K₂GeSe₃ (P1̄)
functional: r2SCAN meta-GGA
rigidity modulus: 8 GPa
modulus of elasticity in tension: 20 GPa

Li₂Sm₂Si₃ (Cmcm)
functional: DFT-LDA
TDDFT reflectance at 58.4 nm: 0.70 %
TDDFT reflectance at 30.4 nm: 0.71 %
TD-DFT optical penetration depth δp at λ = 58.4 nm: 40.6 nm
TD-DFT optical penetration depth δp at λ = 30.4 nm: 35.5 nm

Nb₃Mo₃AlSn (Pmm2)
functional: r2SCAN+rVV10
calculated band-gap energy: 0.00 eV

UAlGe2 (P4/mmm)
functional: r2SCAN meta-GGA
B0: 91 GPa

tetragonal pentavanadium trisilicide
functional: r2SCAN meta-GGA
rigidity modulus: 130 GPa
modulus of elasticity in tension: 323 GPa
experimental value: shear modulus = 101 GPa, Young's modulus = 257 GPa (D8m)

CuGeAsS (Pmn2₁)
functional: r2SCAN meta-GGA
net magnetization: 0.00 μB per atom

Rh₂UO₆ (P4₂/mnm)
functional: HSE06 hybrid DFT
volume per atom: 11.6 Å^3/atom

ScAl₂Ge₂ (P3̄m1)
functional: r2SCAN, with independent particles
film k at 193 nm: 2.66
index of refraction of the film at 193 nm: 0.91
film thickness required to reach an optical density of 3 at 193 nm: 42 nm

Sc₃BSb (Pm3̄m)
functional: r2SCAN meta-GGA
current spin polarization (I_maj − I_min)/(I_maj + I_min): 0.00 %
minimum directional plasma frequency: 3.01 eV
free-carrier plasma frequency along the direction where it is highest: 3.01 eV
ρ0λ: 20.4 10⁻¹⁶ Ω m²
ρλ along the best axis: 20.4 10⁻¹⁶ Ω m²
product of bulk resistivity and mean free path along the least favourable axis: 20.4 10⁻¹⁶ Ω m²

MgCd4S5 (I-4)
functional: an independent-particle absorption spectrum (r2SCAN, shifted to G0W0's gap)
theoretical maximum solar cell efficiency for a film 30 nm thick: 1.39 %
calculated absorption onset offset E_onset − Eg: 0.02 eV
refractive-index anisotropy at 589 nm: 0.001
optical constant n at 589 nm: 2.28

HfMoAl (Cmcm)
functional: r2SCAN meta-GGA
volume per atom: 17.6 Å^3/atom

Ag₃SbS₄ (Pmn2₁), (110) facet
functional: r2SCAN+rVV10
remark: perhaps lowered by a distortion
surface energy: 0.28 J m⁻²

PrIr₃Be₂ (P6/mmm)
functional: r2SCAN meta-GGA
ratio of the second-largest to the largest principal plasma energy: 0.58
flat-surface solar absorptance: 30 %
daylight transmittance at a film thickness of 10 nm: 31 %
plasmonic quality factor −ε1/ε2 at 633 nm: 1.26
reflectivity R(λ = 633 nm): 76 %
polarization contrast in reflectance at 633 nm: 12 points

ZnBeTe₂ (P4̄m2)
functional: r2SCAN+rVV10 with independent particles and HSE06's gap
polarization anisotropy of the absorption onset: 0.22 eV
electronic contribution to the relative permittivity at the independent-particle level: 7.19
theoretical maximum solar cell efficiency for a film 500 nm thick: 3.8 %
linear absorption coefficient at a wavelength of 589 nm: 0.00 per μm

InSbTe₃ (Cmc2₁)
functional: r2SCAN+rVV10
energy barrier for interlayer sliding: 2.72 meV/Å^2
energy barrier for interlayer sliding at the more resistant gap if two exist: 2.72 meV/Å^2

CuAu-ordered GaAs₀.₅P₀.₅
functional: the RPA on the bulk modulus (on r2SCAN's orbitals)
bulk modulus in the random-phase approximation: 83 GPa

Ag₂SiSe₃ (Cc)
functional: r2SCAN meta-GGA
density: 5.57 g/cm3
E_compound − E_competing phases: 11 meV per atom
cohesive energy of the solid: 3.34 eV atom⁻¹

Y₃Ni₆Ga₂ (Im3̄m)
functional: anisotropic Eliashberg theory in r2SCAN
anisotropic Eliashberg Tc (r2SCAN): 0.4 K

HgZn₂Se₃ (Imm2), temperature: 300
functional: r2SCAN+rVV10
r2SCAN-BTE phonon thermal conductivity at 300 K, maximised over all directions: 2.71 W/m-K
mean κ_lat at 300 K with no phonon–isotope scattering (r2SCAN phonon BTE): 2.16 W/m-K
fractional four-phonon contribution to the inverse lifetime of heat-carrying phonons at 300 K from Boltzmann transport theory at the r2SCAN level: 29.9 %
phonon mean-free-path at a normalised accumulated thermal conductivity of 0.5 at 300 K (Peierls–Boltzmann equation, r²SCAN): 25.7 nm
r2SCAN phonon thermal conductivity in the a direction at 300 K from Boltzmann transport theory: 2.71 W/m-K
c-axis lattice thermal conductivity at 300 K from the Boltzmann transport equation with r2SCAN: 2.03 W/m-K

Cd₂BeTe₃ (Cmc2₁), temperature: 300
functional: r2SCAN meta-GGA
c-axis lattice thermal conductivity at 300 K from the Boltzmann transport equation with r2SCAN: 4.84 W/m-K

CuIn₅Te₈ (C2)
functional: HSE06 hybrid DFT
calculated min. direct gap: 0.97 eV
experimental value: CuIn5Te8 (alloy, I-42m): band gap = 0.94 eV (UV-vis absorption)

chalcopyrite magnesium silicon arsenide
functional: r2SCANh
calculated band-gap energy: 1.95 eV
experimental value: band gap = 1.83 eV

VAl (Cmmm)
functional: r2SCAN meta-GGA
B0: 113 GPa

Mg₂SnSiP₄ (I4̄)
functional: r2SCAN meta-GGA
volume per atom: 22.8 Å^3/atom

Al₈SiO₁₄ (Pmc2₁)
functional: r2SCAN with independent particles and HSE06's gap
Abbe number: 72.8
electronic contribution to the relative permittivity at the independent-particle level: 2.55
theoretical maximum solar cell efficiency for a film 500 nm thick: 0.0 %
linear absorption coefficient at a wavelength of 589 nm: 0.00 per μm

Ti2B3 (Cmcm), (010) surface
functional: r2SCAN meta-GGA
vacuum work function: 3.77 eV

ordered MoTe₀.₅Se₁.₅ (P3m1), (011̄1) facet
functional: r2SCAN+rVV10
remark: may be polar
surface energy: 1.12 J m⁻²

CaSc2Te4 (P2/m)
functional: r2SCAN+rVV10
formation enthalpy: -1.56 eV atom⁻¹

CePtGa₄ (Cmcm)
functional: r2SCAN meta-GGA
B0: 90 GPa

Cs₆KPt (C2/c)
functional: r2SCAN meta-GGA
rigidity modulus: 1 GPa
modulus of elasticity in tension: 2 GPa

cadmium hypophosphite (C2/c)
functional: r2SCAN+rVV10
net magnetization: 0.00 μB per atom

RbGeIO6 (P312)
functional: HSE06 hybrid DFT
volume per atom: 15.7 Å^3/atom